Simulation summary

WCrB (Pnma) by mBEEF → N(E) within ~0.4 eV of EF 0.599 states/eV per atom
Ga₂Y₃Zn (P3̄m1) by PET-MAD-S 1.6 (machine-learned potential) → ΔEf -0.60 eV/atom
Fe₂Ge, (101̄0) surface slab, about 11 Å thick by BLYP → electron work function 4.34 eV
FeGa₂In₂Ru (Amm2) by PET-OMat-S (machine-learned potential) → volume per atom 17.1 Å3/atom
delafossite AgAlO2 (R-3m), Mo substituting for Al, 1 in 7 by r2SCAN → net spin magnetization integrated over the cell 3 μ_B
Al₈RhY₂ (P4/mmm), neutral interstitial He atom (Heᵢ), 33-atom cell by HISS → N(E) within ~0.4 eV of EF 0.230 states/eV per atom
NiRuW₂, (100) surface slab, about 8 Å thick ({110} on the underlying tetragonal axes), with Co for the outermost Ni by PBEsol → N(E) within ~0.2 eV of EF 1.126 states/eV per atom
Bi₂ClInS₄ (C2/m), (0 1 0) surface, 3.9 Å film by r2SCAN → surface energy σ 0.21 J m-2
ScAgGa (P31m) by HSE06 → N(E) within ~0.4 eV of EF 0.325 states/eV per atom
D022 Al₃Ti, Ti-site Mo (Mo_Ti), 1 in 9 by r²SCAN+SOC → substitution energy E_sub 0.15 eV
GaMg₂ (P6₃/mmc), Mg-site In (In_Mg), 1 in 36 by BLYP (remark: doubtful: it includes the strain energy of another functional's geometry) → substitution energy E_sub 0.09 eV
LaTaN2O (P21/m), (010) surface, 3.9 Å film by TM → theoretical direct gap Eg,dir 2.843 eV [measured: bulk LaTaN2O (alloy, Imma): band gap = 2.0 eV (optical measurement)]